Computed values

At the DFT-PBE level, CoNi₄Si₁₀ (R3̄m) (at 6 GPa) shows a mean atomic volume of 13 Å^3/atom.

At the DFT (LDA) level, SnPbHf2O6 (Amm2) (+2% biaxial strain in the (010) plane) shows a mean atomic volume of 14 Å^3/atom.

According to PBE+U, Li₄BiCr₃O₈ (R3̄m) has a mean atomic volume of 10 Å^3/atom.

At the PET-OMat-S (machine-learned potential) level, In₂MnPbTe₄ (I4̄2m) shows a mean atomic volume of 31 Å^3/atom.

At the PET-OMAD-S (machine-learned potential) level, ordered Ge₀.₃₇₅Si₀.₆₂₅ (R3m) shows a mean atomic volume of 21 Å^3/atom.

According to PBE+U, MnFeF₄ (P4̄m2) has a mean atomic volume of 12 Å^3/atom.

According to DFT-PBE, cuprite Cu₂O has a mean atomic volume of 13 Å^3/atom. As measured, it has a volume of 12.97 Å³/atom (diffraction).

According to DFT-r2SCAN, 4H-SiC has a mean atomic volume of 10 Å^3/atom. In the lab, SiC (24-layer polytype, R3m) shows a volume of 10.37 Å³/atom (diffraction).

According to rSCAN, Sb₂WO₆ (Aea2) (remark: doubtful: it relaxed to a cell whose proportions differ from the given one's by over 8%) has a mean atomic volume of 14 Å^3/atom. In experiments on Sb2WO6 (P-1), the volume is 14.04 Å³/atom (295 K, diffraction).

According to WC, Ga₃PAs₂ (Pmm2) has a mean atomic volume of 22 Å^3/atom.

At the DFT (LDA) level, MnNi₂Al (Fm3̄m) shows a mean atomic volume of 11 Å^3/atom.

At the DFT-PBE level, YScInN₃ (Imm2) shows a mean atomic volume of 13 Å^3/atom.

At the EAM (force field) level, TiTaCo₆ (P4/mmm) ([100] axis strained uniaxially by +3%) shows a mean atomic volume of 13 Å^3/atom.

At the DFT-PBE level, Pb₃Ti₂SnO₉ (Pm) ([010] axis strained uniaxially by -0.8%) shows a mean atomic volume of 15 Å^3/atom.

According to SevenNet-0 (machine-learned potential), Sn₂GeSi₃N₈ (Pm) has a mean atomic volume of 13 Å^3/atom.

According to DFT-PBEsol, MnFePt6 (P4/mmm) (+1% uniaxial strain along [110]) has a mean atomic volume of 14 Å^3/atom.

At the DFT-r2SCAN level, PbHfO₃ (I4/m) shows a mean atomic volume of 17 Å^3/atom. When PbHfO3 (Pbam) is measured, the volume is 13.97 Å³/atom (diffraction).

At the LAK level, rocksalt RbBr (Fm3̄m) shows a mean atomic volume of 41 Å^3/atom. As measured, it has a volume of 40.65 Å³/atom (diffraction).

According to LAK, B₂Te₅ (I4/m) has a mean atomic volume of 30 Å^3/atom.

At the DFT-PBEsol level, TiNbSi2 (Immm) shows a mean atomic volume of 15 Å^3/atom.

At the DFT-r2SCAN level, NaLaTi₂O₆ (P4/mmm) (+1% biaxial strain parallel to (110)) shows a mean atomic volume of 12 Å^3/atom.

At the PET-OMat-S (machine-learned potential) level, half-Heusler ZrCoSb (F-43m) shows a mean atomic volume of 19 Å^3/atom.

At the DFT-PBE level, CaPbTi₂O₆ (P4mm) (at 10 GPa) shows a mean atomic volume of 12 Å^3/atom.

According to DFT-r2SCAN, ZrTa₃Nb₄N₈ (P3m1) (+0.5% biaxial strain parallel to (0001)) has a mean atomic volume of 11 Å^3/atom.

According to PET-OMAD-S (machine-learned potential), HfZr₂N₃ (P3̄m1) ([112̄0] axis strained uniaxially by +2.4%) has a mean atomic volume of 12 Å^3/atom.

At the DFT-PBE level, Fe4N (P-43m) shows a mean atomic volume of 11 Å^3/atom. In the lab, it shows a volume of 10.89 Å³/atom (diffraction).

At the SevenNet-0 (machine-learned potential) level, ordered Sn₀.₃₇₅Ge₀.₃₇₅Si₀.₂₅ (P3m1) (+0.5% biaxial strain parallel to (112̄0)) shows a mean atomic volume of 27 Å^3/atom.

At the rVV10 level, RuBN₂ (P6̄m2) shows a mean atomic volume of 12 Å^3/atom.

At the DFT (LDA) level, rock-salt ScN (Fm-3m) shows a mean atomic volume of 11 Å^3/atom. When it is measured, the volume is 10.94 Å³/atom (diffraction).

At the DFT-PBEsol level, Sc2TiBiO6 (R3) shows a mean atomic volume of 12 Å^3/atom.

At the rev-vdW-DF2 level, MgFe₃Se₄ (P4̄m2) (ferromagnetically ordered) shows a mean atomic volume of 20 Å^3/atom.

According to DFT-r2SCAN, Na₂CsScF₆ (I4/m) has a mean atomic volume of 18 Å^3/atom.